First-principles data

According to HSE06+D3, SeO2 in Pmc21 has a mean atomic volume of 14.8 A^3/atom. Measurements on SeO2 (P42/mbc) find a volume of 14.75 Å³/atom (286 K, diffraction).
According to EAM (force field), Pt₃Ag₂Cu₂ in C2/m has a mean atomic volume of 14.1 A^3/atom.
At the PET-OMAD-S (machine-learned potential) level, Zr8C5N in Immm shows a mean atomic volume of 14.4 A^3/atom.
At the MACE-MPA-0 (machine-learned potential) level, copper germanium selenide (Cu₂GeSe₃) in Cmc2₁ shows a mean atomic volume of 22.3 A^3/atom. Experiment gives Cu2GeSe3 (Cc) a volume of 21.48 Å³/atom (293 K, diffraction).
According to GGA-PBEsol, Pd₂Au₃Sn₂ in C2/m has a mean atomic volume of 17.8 A^3/atom.
At the GGA-PBEsol level, BaIrNiSi₂ in I4̄m2 shows a mean atomic volume of 19.3 A^3/atom.
According to PET-MAD-S 1.6+D3(BJ) (machine-learned potential), Cs₂PbGeSb₂ in Cm has a mean atomic volume of 39.2 A^3/atom.
According to GGA-PBEsol, Co₈Ni₂Pt in C2/m has a mean atomic volume of 10.9 A^3/atom.